Simulation summary

In experiments on undoped BaGe7P12 (R-3), the band gap is 1.6 eV (powder, diffuse reflectance). When an As substitutional on P (site 1 of 2) in rhombohedral BaGe7P12 [R-3] (1 in 24) is calculated with RS-DDH, the calculated widest gap near the Fermi level is 1.518 eV and the calculated gap between filled and empty levels is 1.518 eV.
We ran OFR2 on the (110) monoclinic Sn3InAg surface [C2/m] (12.7 Å film) and found that its work function is 4.11 eV.
We ran mBEEF on the (110) cubic SrBa2SeO6 surface [Fm-3m] (8.8 Å film) (remark: doubtful: it includes the strain energy of another functional's geometry) and found that its surface energy is 1.17 J/m2.
We ran HSEsol on orthorhombic IrYSi [Pnma] and found that its density of states within about 0.4 eV of the Fermi level is 0.264 states/eV per atom.
We ran LDA on orthorhombic GaTaHf [Ima2] and found that its density of states within about 0.4 eV of the Fermi level is 0.517 states/eV per atom.
We ran r2SCAN on neutral antisite I on the Ge sublattice in trigonal KGeO6I [P312] (54-atom cell) (remark: doubtful: the moment doesn't fit the electron count, so bands are partly filled on this k-mesh) and found that its net spin moment of the cell is 0.717 μB and its largest spin moment on one atom is 0.035 μB.
When a neutral Nb interstitial in trigonal Mn3Nb6O11 [P-3m1] (40-atom cell, from the pure elements) is calculated with PBEsol (remark: not the ground state), the defect formation energy is 1.95 eV.
We ran vdW-DF2 on a (001) film of La3Ni3Ge2 (about 8 Å thick (on the ordered crystal's own axes), with Sc for the outermost La) and found that its work function is 4.77 eV.